Calculations on trigonal Al3PAsSb (space group P3m1) with r²SCAN yield a lattice parameter a of 4.080 Å, a c-axis length of 10.04 Å, a ρ_calc of 3.542 g/cm³ and an average nearest-neighbor distance of 2.455 Å.
With r²SCAN, we obtain for PdIn (space group R-3m) (remark: doubtful: the k-mesh, or the interpolation on it, may be too coarse) a lattice parameter a of 4.611 Å and a c-axis length of 5.685 Å.
With GGA-PBEsol, we obtain for trigonal MgPbSnSe3 (space group P3m1) a lattice parameter a of 4.133 Å, a c-axis length of 10.21 Å, a ρ_calc of 6.459 g/cm³ and an average nearest-neighbor distance of 2.882 Å.
Calculations on rhombohedral ordered CdS0.25Se0.75 (space group R3m) ((0001)-plane biaxial strain: -1%) with HSE yield a lattice parameter a of 4.254 Å, a c-axis length of 42.51 Å, a ρ_calc of 5.374 g/cm³, an average nearest-neighbor distance of 2.606 Å, a shortest Se–neighbor distance in the first coordination shell of 2.636 Å and a first-shell Se bond distance (max.) of 2.658 Å.
With r²SCAN, we obtain for rhombohedral Mg2ScTaO6 (space group R3) ((0001)-plane biaxial strain: +0.75%) a lattice parameter a of 5.240 Å, a c-axis length of 13.98 Å, a ρ_calc of 5.554 g/cm³, an average nearest-neighbor distance of 2.001 Å, a shortest Ta–neighbor distance in the first coordination shell of 1.939 Å and a first-shell Ta bond distance (max.) of 2.067 Å.
Calculations on tetragonal Tl3BiTe4 (space group I4/mmm) with r²SCAN yield a lattice parameter a of 6.377 Å, a c-axis length of 13.28 Å, a ρ_calc of 8.196 g/cm³ and an average nearest-neighbor distance of 3.181 Å.
Calculations on hexagonal BaMgAg (space group P-6m2) with r²SCAN yield a lattice parameter a of 4.921 Å, a c-axis length of 4.769 Å, a ρ_calc of 4.475 g/cm³ and an average nearest-neighbor distance of 3.130 Å.
With r²SCAN, we obtain for Ta3N5 (space group Cmcm) (+1.5% biaxial strain in the (010) plane) a lattice parameter a of 3.930 Å, a cell length b of 10.14 Å, a c-axis length of 10.45 Å, a ρ_calc of 9.777 g/cm³, an average nearest-neighbor distance of 2.001 Å and a shortest N–neighbor distance in the first coordination shell of 1.943 Å. In experiments on Ta3N5 (Cmcm), a = 3.893, b = 10.264, c = 10.264 Å (diffraction, on the paper's own axes). In experiments on unstrained Ta3N5 (Cmcm), the density is 9.85 g/cm³.